First-principles data

Ga2AlSb3 (I-4m2) by DFT (PBEsol) (remark: without LO-TO splitting) → top zone-centre optical mode 327 cm-1
Ga (Cmce), at 20 GPa by DFT (PBEsol) (remark: without LO-TO splitting) → top zone-centre optical mode 322 cm-1 [measured: Ga (Cmce) at ambient pressure: highest zone-centre phonon = 246 cm⁻¹ (Raman scattering)]
Nb<sub>3</sub>CN<sub>2</sub> (I4/mmm) by r2SCAN meta-GGA (remark: without LO-TO splitting) → top zone-centre optical mode 660 cm-1
hcp Y by r2SCAN meta-GGA (remark: without LO-TO splitting) → top zone-centre optical mode 158 cm-1
rock-salt ZrC (Fm-3m) by DFT-LDA (remark: without LO-TO splitting) → top zone-centre optical mode 448 cm-1 [measured: zone-centre TO phonon = 13 THz (zone-centre optical mode, TO and LO not distinguished)]
TiRhCuAl (P4mm) by MACE-MPA-0 (machine-learned potential) (remark: without LO-TO splitting) → top zone-centre optical mode 282 cm-1
Hf2TaC3 (P-3m1) by r2SCAN meta-GGA (remark: without LO-TO splitting) → top zone-centre optical mode 661 cm-1
niccolite (NiAs), -0.75% uniaxial strain parallel to [0001] by CHGNet 0.3.0 (machine-learned potential) (remark: without LO-TO splitting) → top zone-centre optical mode 192 cm-1
TaWSi (P3m1) by DFT (PBEsol) (remark: without LO-TO splitting) → top zone-centre optical mode 416 cm-1
CdK<sub>2</sub>Cl<sub>4</sub> (I4/mmm) by vdW-DF2 (remark: without LO-TO splitting) → top zone-centre optical mode 244 cm-1
double perovskite YNaCs<sub>2</sub>Br<sub>6</sub> by DFT (PBEsol) (remark: without LO-TO splitting) → top zone-centre optical mode 201 cm-1
B2 AgSc (Pm-3m), +1% uniaxial strain parallel to [001] by PET-OMAD-S (machine-learned potential) (remark: without LO-TO splitting) → top zone-centre optical mode 171 cm-1
silver subfluoride (Ag2F) (P-3m1) by PET-OMAD-S (machine-learned potential) (remark: without LO-TO splitting) → top zone-centre optical mode 263 cm-1
YLuO<sub>3</sub> (P3m1), lattice parameters set to LaYO<sub>3</sub> values by DFT (PBEsol) (remark: without LO-TO splitting) → top zone-centre optical mode 460 cm-1
cubic AlAs, +4.5% uniaxial strain parallel to [001] by LAK (remark: without LO-TO splitting) → top zone-centre optical mode 356 cm-1 [measured: unstrained AlAs (zinc blende, F-43m): highest zone-centre phonon = 363 cm⁻¹ (Raman)]
RuTiWTa (F-43m) by MACE-MPA-0 (machine-learned potential) (remark: without LO-TO splitting) → top zone-centre optical mode 242 cm-1
sinoite (Si<sub>2</sub>N<sub>2</sub>O), +1% uniaxial strain parallel to [010] by DFT (PBEsol) (remark: without LO-TO splitting) → top zone-centre optical mode 1062 cm-1
tetragonal rutile SnO<sub>2</sub> by DFT (PBEsol) (remark: without LO-TO splitting) → top zone-centre optical mode 734 cm-1 [measured: highest zone-centre phonon = 782 cm⁻¹ (rutile, single crystal, B2g)]
tetragonal TiH<sub>2</sub> by PET-OMat-S (machine-learned potential) (remark: without LO-TO splitting) → top zone-centre optical mode 1312 cm-1
Ca<sub>2</sub>N (R-3m), biaxial ε<sub>∥</sub> = +1.5%, (0001) plane by PET-OMAD-S (machine-learned potential) (remark: without LO-TO splitting) → top zone-centre optical mode 387 cm-1
Ti (P6/mmm), -0.5% biaxial strain in the (0001) plane by MEAM (force field) (remark: without LO-TO splitting) → top zone-centre optical mode 258 cm-1
Ge<sub>3</sub>C (P-4m2) by revPBE (remark: without LO-TO splitting) → top zone-centre optical mode 534 cm-1
LiF (Fm-3m), at 20 GPa by DFT (PBE) (remark: without LO-TO splitting) → top zone-centre optical mode 440 cm-1 [measured: LiF (Fm-3m) at ambient pressure: highest zone-centre phonon = 305.2 cm⁻¹]
wurtzite BP, at a pressure of 1.5 GPa by DFT (PBEsol) (remark: without LO-TO splitting) → top zone-centre optical mode 814 cm-1 [measured: BP (zinc blende, F-43m) at ambient pressure: highest zone-centre phonon = 794 cm⁻¹ (300 K, Raman scattering)]
rock-salt BaO (Fm-3m) by PET-OMAD-S (machine-learned potential) (remark: without LO-TO splitting) → top zone-centre optical mode 85 cm-1 [measured: highest zone-centre phonon = 146 cm⁻¹ (infrared TO mode)]
ordered Al<sub>0.75</sub>Ga<sub>0.25</sub>N (P-4m2) by PET-OMAD-S (machine-learned potential) (remark: without LO-TO splitting) → top zone-centre optical mode 803 cm-1
perovskite KMgF3 (Pm-3m) by DFT (PBEsol) (remark: without LO-TO splitting) → top zone-centre optical mode 465 cm-1 [measured: highest zone-centre phonon = 456.7 cm⁻¹ (single crystal, infrared reflectivity at room temperature)]
Ca<sub>3</sub>NSb (Pm-3m) by DFT (PBEsol) (remark: without LO-TO splitting) → top zone-centre optical mode 318 cm-1
Cu<sub>2</sub>TaTi (Pmmm) by DFT (PBEsol) (remark: without LO-TO splitting) → top zone-centre optical mode 269 cm-1
Pd<sub>2</sub>Si (Fm-3m) by DFT-LDA (remark: without LO-TO splitting) → top zone-centre optical mode 334 cm-1
cubic SnMg<sub>2</sub>, at a pressure of 1.5 GPa by DFT (PBEsol) (remark: without LO-TO splitting) → top zone-centre optical mode 227 cm-1 [measured: SnMg2 (antifluorite, Fm-3m) at ambient pressure: highest zone-centre phonon = 221 cm⁻¹ (ceramic, 300 K, Raman spectroscopy)]
InAgAu<sub>2</sub> (P3m1) by DFT (PBEsol) (remark: without LO-TO splitting) → top zone-centre optical mode 168 cm-1